Computed values

Within LDA, SiAs2CSe5 (space group P3m1) (constrained to the GeAs2CSe5 lattice) (remark: doubtful) is found to have an electronic DOS in a window of about ±0.2 eV centered on the Fermi energy of 0.273 states/eV per atom.

Within MACE-MPA-0+D3(BJ) (machine-learned potential), Ba2ZrTiO6 (space group P4mm) is found to have a cell volume per atom of 14.1 Å³ per atom.

Within r2SCAN, Hf2ZrTiSi4 (space group Pm) (+0.75% [010]/[001] shear strain) is found to have a calculated electronic band gap of 0.00 eV.

BaSrHf2O6 (space group Cmmm) (uniaxially strained by -1.5% along [100]) was studied in PBEsol, where its cell volume per atom equals 13.9 Å³ per atom.

Within PBEsol, NiRu2 (space group P-3m1) is found to have a cell volume per atom of 12.6 Å³ per atom.

Within LDA, SnO (space group Cmc21) (remark: doubtful: it relaxed to a cell whose proportions differ from the given one's by over 8%) is found to have a m_e* of 0.28 m_e.

Ti2PtSe2Te4 (space group P3m1) (-4.5% uniaxial strain along [11-20]) was studied in LDA, where its calculated electronic band gap equals 0.00 eV.

As measured, unstrained TiRu (Pm-3m) has a volume of 14.42 Å³/atom (diffraction). B2 TiRu (space group Pm-3m) (+1.2% biaxial strain in the (111) plane) was studied in PBE, where its cell volume per atom equals 14.8 Å³ per atom.

Within PET-OMat-S (machine-learned potential), Cd3ZnHgSeTe4 (space group C222) is found to have a cell volume per atom of 33.7 Å³ per atom.

cubic K2SiF6 (space group Fm-3m) (+2% (001) biaxial strain) was studied in PET-OMat-S (machine-learned potential), where its strain energy per atom equals 1.221 meV atom⁻¹ and its mean in-plane stress σ_∥ (positive = tensile) equals 0.602 GPa.

Within PBE, B1 HoAs (+3% (110) biaxial strain) (remark: not the ground state) is found to have a net magnetization of 1.91 μB per atom.

Ni4GeSi3 (space group R3) was studied in PET-OMat-S (machine-learned potential), where its cell volume per atom equals 11.9 Å³ per atom.

Within PBE, HfTiGe2O8 (space group Pm) (+0.8% uniaxial strain along [010]) (remark: doubtful) is found to have a m_h* (harmonic average over directions) of 3.479 m_e.

Within HSE06, HfZrTi2O8 (space group P422) is found to have a calculated minimum direct energy gap of 4.684 eV.

Within PBEsol, BaZrPb2Se7 (space group Imma) (at 4.5 GPa) is found to have a d_max from Se to its first coordination shell of 3.128 Å and a (V − V_0)/V_0 of -9.000 %.

sinoite (Si2N2O) (-2% (010) biaxial strain) was studied in PBEsol (remark: without LO-TO splitting), where its highest-frequency Γ mode without LO–TO splitting equals 1077 cm^-1.